Calculated properties

crystal & space group & case & theory & remark & result & expt. \\
\hline
2H-AlN & - & - & HSE06 & - & theoretical band gap 5.6 eV & band gap 5.9 eV (hexagonal, 293 K) \\
AlB2 & P6/mmm & - & r2SCAN & - & e-ph-limited resistivity at 300 K, minimised over current direction 3.55 μΩ·cm; ρ_max/ρ_min over crystal directions 1.19; phonon-limited resistivity at 77 K from the Ziman formula (r2SCAN) 0.12 μΩ·cm; temperature coefficient of the phonon-limited resistivity at 300 K in r2SCAN 0.55 % per K; Drude relaxation time at 300 K (r2SCAN) 14.6 fs; r2SCAN plasma frequency 9.19 eV & - \\
Li2CdBr4 & Pmn21 & - & r2SCAN+rVV10 & - & ρ_calc 3.77 g/cm^3; energy relative to the most stable decomposition products 49 meV per atom; energy of cohesion 2.89 eV atom⁻¹ & - \\
K2HfS2F2 & Pbam & - & r2SCAN+rVV10 & - & net spin moment 0.0 μ_B/atom & - \\
CsCuHfS3 & Cmcm & - & r2SCAN, of the electrons alone & - & RI 2.522 & - \\
Cs3Ag3Sb2 & R-3m & temperature: 600, carriers: holes, doping: 19 & AMSET in r2SCAN with spin-orbit coupling & - & Seebeck coefficient calculated with AMSET at 600 K and a hole concentration of 10¹⁹ cm⁻³ 505 μV/K & - \\
Mg4Rh2H11 & P4mm & - & anisotropic Eliashberg theory in PBEsol & - & critical temperature within the anisotropic Migdal–Eliashberg formalism 9.7 K & - \\
ordered Sn0.5Ge0.5F3 & P3 & - & r2SCAN & - & volume 14 Å3/atom & - \\
BaTl2 & P63/mmc & - & r2SCAN & - & intrinsic resistivity at 300 K 42 μΩ·cm & - \\
defect chalcopyrite HgAl2S4 & - & - & r2SCAN & - & volume 23 Å3/atom & volume 22.07 Å³/atom (diffraction) \\
BaV2O6 & C2/m & - & r2SCAN+rVV10 & - & net spin moment 0.0 μ_B/atom & - \\
Mg(SeCN)2 & C2/m & - & r2SCAN+rVV10 & - & lowest zone-center optical phonon frequency 74 cm^-1; highest phonon frequency at Γ with the non-analytical term correction 2220 cm^-1 & - \\
NiSi & P-62m & - & r2SCAN & - & E_f -0.3 eV atom⁻¹ & NiSi (Pnma): formation enthalpy -89.6 kJ/mol, or -0.464 eV/atom (298 K) \\
AlB2P3O12 & Cc & - & r2SCAN+rVV10 & - & volume 14 Å3/atom & - \\
LiIr2Zn2 & R-3m & - & r2SCAN+rVV10 & - & energy width of the hyperbolic regime 0.06 eV; C* value in CIELAB colour space 5; lightness L* 81; a* -5; b* -3; plasma energy (minimum over polarisation directions) 2.52 eV & - \\
PbHf2N3 & R-3m & - & r2SCAN+rVV10 & - & energy width of the hyperbolic regime 0.73 eV; C* value in CIELAB colour space 5; lightness L* 61; a* 4; b* -1; plasma energy (minimum over polarisation directions) 0.44 eV & - \\
CaTaWH6 & I4mm & element: H & PET-MAD, harmonic (on a structure that the potential relaxed and DFT didn't) & - & frequency of the softest zone-centre optic mode with a machine-learning interatomic potential (negative when imaginary) 135 cm^-1; highest zone-centre mode wavenumber from an ML force field neglecting LO/TO splitting 1458 cm^-1; lowest cell-doubling zone-boundary phonon frequency (MLIP, imaginary modes shown as negative) 48 cm^-1; frequency of the most unstable phonon mode with a machine-learned interatomic potential (negative, or 0 if all modes are stable) 0 cm^-1; MLIP maximum phonon frequency 1471 cm^-1; mean phonon frequency ⟨ω⟩ (MLIP) 856 cm^-1 & - \\
paraelectric SbSI & Pnma & - & r2SCAN with spin-orbit coupling & - & r2SCAN spin splitting at the valence band maximum 0.000 meV; r2SCAN Rashba coefficient αR at the valence band maximum 0.00 eV Å; spin splitting at the bottom of the conduction band with the r2SCAN meta-GGA 0.000 meV; r²SCAN conduction-band-edge Rashba constant 0.00 eV Å; valence-band-edge valley splitting calculated with r²SCAN 0.000 meV & - \\
HgGe3Te4 & Pm-3m & - & r2SCAN+rVV10, for the best-conducting or the mean polarisation & above a zero of ε1 at 0.24 eV that is too damped to count & lowest plasmon energy ħω_p (highest-conductivity or averaged polarization) 6.19 eV & - \\
Li6TlGe & P4/mmm & - & r2SCAN & - & volume 17 Å3/atom & - \\
PdH & P63mc & - & r2SCAN & - & net spin moment 0.0 μ_B/atom & - \\
CaB2O2S2 & R-3 & - & r2SCAN, on the structure from r2SCAN, of the electrons alone, at long wavelengths & - & r2SCAN refractive index 1.824; r²SCAN-calculated refractive index anisotropy Δn 0.165 & - \\
Ba2ZnN2 & I4/mmm & - & an independent-particle absorption spectrum (r2SCAN+rVV10, shifted to HSE06's gap) & - & birefringence Δn at 589 nm 0.399; refractive index n (λ = 589 nm) 2.76; theoretical absorption onset relative to the band gap 0.28 eV & - \\
La2PdAs2 & P63/mmc & - & HSE06 & - & theoretical band gap 0.0 eV & - \\
C15 Au2Pb & - & - & r2SCAN & - & E_f -0.1 eV atom⁻¹ & formation enthalpy -9.3 kJ/mol (298 K, drop solution calorimetry in liquid lead) \\
MnCrN2 & P4/mmm & - & r2SCAN & - & volume 9 Å3/atom & - \\
Ba2Rh3Ir & R-3m & - & r2SCAN+rVV10 & - & volume 20 Å3/atom & - \\
Dy3CuGeSe7 & P63 & - & r2SCAN & - & static dielectric constant κ 16 & - \\
La2C2I & C2/c & - & r2SCAN+rVV10 & - & E_f -0.9 eV atom⁻¹ & - \\
elpasolite Cs2LiYCl6 & Fm-3m & - & r2SCAN+rVV10 & - & volume 28 Å3/atom & volume 28.82 Å³/atom (diffraction) \\
Zn2PBr & Pna21 & - & r2SCAN & - & ρ_calc 4.27 g/cm^3; energy relative to the most stable decomposition products 3 meV per atom; energy of cohesion 2.49 eV atom⁻¹ & - \\
Zn2SnSiSb4 & I-4 & - & r2SCAN & - & volume 29 Å3/atom & - \\